Q: What does rSCAN give for Ga4B2As3Sb3 (P3m1) (+1.5% biaxial strain in the (0001) plane) (remark: doubtful: the cell isn't fully relaxed)?
A: The volume is 23.3 Å³ per atom.

Task: estimate the r2SCAN result for Au5 Si1 (P-62m, no. 189).
Answer: volume 17.1 Å³ per atom

Task: estimate the r2SCAN result for YInP2O8 (I-4m2).
Answer: volume 11.5 Å³ per atom

Q: What does r²SCAN+D3(BJ) give for Al1 Cl3 (R-3, no. 148) (at 3 GPa)?
A: The volume is 20.0 Å³ per atom.
Experimentally, Al1 Cl3 (C2/m) at ambient pressure has a volume of 22.09 Å³/atom (diffraction).